DFT results

| formula | space group | case | functional | remark | result | expt. |
|---|---|---|---|---|---|---|
| IrSb2 | P21/c | - | r2SCAN+rVV10, at 300 K with vibrations | - | volume at 300 K with vibrations by r2SCAN 22.26 Å³ per atom | - |
| CrO8S2Tl | C2/m | - | r2SCAN+U, with HSE06's ε∞ | - | highest vibration at Γ, with the longitudinal shift 1270 cm⁻¹ | - |
| CrN2 | P63/mmc | - | r2SCAN meta-GGA | - | bulk modulus 345 GPa | bulk modulus = 286 GPa (in situ high-pressure X-ray diffraction) |
| MgHg3S4 | I-42m | - | G₀W₀@r2SCAN | - | calculated excess of the least direct gap over the band gap by G0W0, before the exciton 0.00 eV | - |
| BaO6SrTi2 | P4/mmm | wavelength: 589 | HSE06 hybrid DFT | - | refractive index at 589 nm on HSE06's bands 2.28; birefringence at 589 nm on HSE06's bands 0.003 | - |
| Ag2MgSnTe4 | I-42m | (0 0 1) surface | r2SCAN+rVV10 | may be polar | surface energy 0.8 J/m² | - |
| chalcopyrite GaSb0.5As0.5 | - | - | Boltzmann equation in r2SCAN+rVV10 | - | share of the lattice thermal conductivity that is tunnelling between modes at 300 K by the Boltzmann equation in r2SCAN 1.04 %; ratio of the best direction's lattice thermal conductivity to the worst's at 300 K by the Boltzmann equation in r2SCAN 1.14; lattice thermal conductivity in its worst direction at 300 K by the Boltzmann equation in r2SCAN 20.05 W/(m K); mean width of the phonons, as a share of their frequency, at 300 K by the Boltzmann equation in r2SCAN 0.50 %; mean lattice thermal conductivity in r2SCAN with dispersion forces at 300 K 21.89 W/(m K) | - |
| CaN3Ti2 | P-3m1 | spin-orbit: if heavy | anisotropic Eliashberg theory in r2SCAN | - | superconducting temperature by anisotropic Eliashberg theory in r2SCAN, with any correction for spin-orbit coupling 11.4 K | - |